DFT results

In experiments on CsCd4As3 (P4/mmm), the volume is 27.29 Å³/atom (200 K, diffraction). When CsCd4As3 in R-3m is calculated with r2SCAN meta-GGA, the volume is 28 Å³/atom. When MnNiSe2 in R3m is calculated with r2SCAN+rVV10, the density is 5.24 g/cm³, the energy above competing phases is 120 meV/atom, the cohesive energy is 3.96 eV/atom and the states at Fermi level is 0.45 per eV per atom. When TlReO4 (thallium perrhenate) in Cmcm is calculated with r2SCAN meta-GGA, the formation energy is -1.6 eV/atom. We ran DFT (PBE) on PdMg4O5 in R-3m and found that its bulk modulus is 149 GPa. We ran HSE06 hybrid DFT on Au3KS2 in P-3m1 and found that its theoretical least direct gap is 2.59 eV. We ran r2SCAN meta-GGA on SnIn2Sc in I4/mmm (spin polarisation off) and found that its formation energy is -0.4 eV/atom. We ran G0W0 from r2SCAN on double perovskite CaSr2TeO6 (start: r²SCAN) and found that its least direct gap by G0W0 from r2SCAN is 6.33 eV and its excess of the least direct gap over the band gap by G0W0 from r2SCAN is 0.08 eV. We ran DFT (PBE) on Li3TeI in R3m and found that its formation energy is -1.1 eV/atom. When TmVO4 (thulium vanadate) in I41/a is calculated with DFT (PBE), the bulk modulus is 149 GPa. When ordered PtTe0.25Se0.75 in P-42m is calculated with r2SCAN meta-GGA, the magnetic moment is 0.0 μB/atom. We ran DFT (PBE) on Rh2La3Te2 in R-3m and found that its volume is 29 Å³/atom. In experiments on Sr2MgB2O6 (C2/m), the optical gap is 7.21 eV (single crystal, UV cut-off edge in transmission). When Sr2MgB2O6 in C2/m is calculated with r2SCAN+rVV10, the theoretical band gap is 5.5 eV. We ran r2SCAN meta-GGA on ZnNaN in P63mc and found that its volume is 14 Å³/atom. We ran DFT (PBE) on PbIF7 in P-421m and found that its volume is 20 Å³/atom. When TaCu2AgTe4 in P-42m is calculated with HSE06 hybrid DFT, the theoretical least direct gap is 2.25 eV. When ThFeI5Br in P1 is calculated with r2SCAN+U+rVV10, the theoretical band gap is 2.7 eV. We ran r2SCAN meta-GGA on Ru2ScP2 in I4/mmm and found that its formation energy is -1.0 eV/atom. In the lab, CdCa2P2 (Cmc21) shows an optical gap of 1.98 eV (at an unstated temperature, by optical measurements). We ran HSE06 hybrid DFT on CdCa2P2 in Cmc21 and found that its theoretical band gap is 2.0 eV. When TaCoBa4O8 in Cmmm is calculated with PBEsol+DMFT at 600 K, paramagnetic, the largest instantaneous local moment along one axis by DMFT is 3.73 μB, the paramagnet's largest lasting local moment along one axis by DMFT is 3.7 μB and the gap of the paramagnet by DMFT is 2.8 eV. In experiments on Pt2TmSi2 (I4/mmm), the volume is 16.73 Å³/atom (diffraction). When Pt2TmSi2 in P4/nmm is calculated with DFT (PBE), the volume is 17 Å³/atom. When Tc2CuLaO6 in R32 (transition: Néel) is calculated with PBE force theorem, mean field, the mean-field Néel temperature by the force theorem is 913 K. When BaFe3P3O12 in Imma is calculated with r2SCAN+U, the theoretical band gap is 0.9 eV. When CuRa4O5 in Cmcm is calculated with r2SCAN+rVV10, the density is 8.35 g/cm³, the energy above competing phases is 17 meV/atom and the cohesive energy is 4.79 eV/atom. When SrB6 (strontium hexaboride) in Pm-3m is calculated with DFT (PBE), the shear modulus is 110.4 GPa and the Young's modulus is 265 GPa. We ran r2SCAN meta-GGA on Li7B2N4(N3) in Cm and found that its volume is 11 Å³/atom. We ran r2SCAN meta-GGA on CoWP in P-62m and found that its largest atomic moment is 0.56 μB and its magnetisation is 0.22 T. In experiments on Ba2PbO4 (I4/mmm), the volume is 17.44 Å³/atom (diffraction). We ran r2SCAN meta-GGA on Ruddlesden-Popper Ba2PbO4 in I4/mmm and found that its volume is 18 Å³/atom. We ran r2SCAN+rVV10 on Zr2TlN2 in I4/mmm and found that its formation energy is -1.2 eV/atom. When TcCoCl6 in R-3 is calculated with r2SCAN+U, the magnetic moment is 0.0 μB/atom. We ran HSE06 hybrid DFT on Ba3Mg2Sb2Te2 in R-3m and found that its magnetic moment is 0.0 μB/atom. We ran r2SCAN+rVV10 on FeNiCl4 in Imma and found that its density is 3.48 g/cm³ and its cohesive energy is 3.65 eV/atom. When elpasolite CrNaRb2F6 is calculated with HSE06 hybrid DFT, the narrowing of the HSE06 gap on aligning the spins is 0.16 eV and the HSE06 gap with parallel spins is 5.84 eV.